First-principles data

formula, symmetry, theory, bulk modulus B_0 [GPa], observed
diopside (CaMgSi2O6), C2/c, HSEsol, 116, "bulk modulus = 108 GPa (diopside, Reuss average from single-crystal elastic constants)"
zinc-blende CdTe, #216, "r2SCAN+rVV10, Reuss's bound at 300 K", 42, "bulk modulus = 42 GPa (zincblende, powder, high-pressure XRD)"
tongbaite (Cr3C2), -, revPBE, 309, "bulk modulus = 319 GPa (polycrystal, ultrasonic interferometry)"
YAB (YAl3(BO3)4), -, vdW-DF3-opt2, 195, -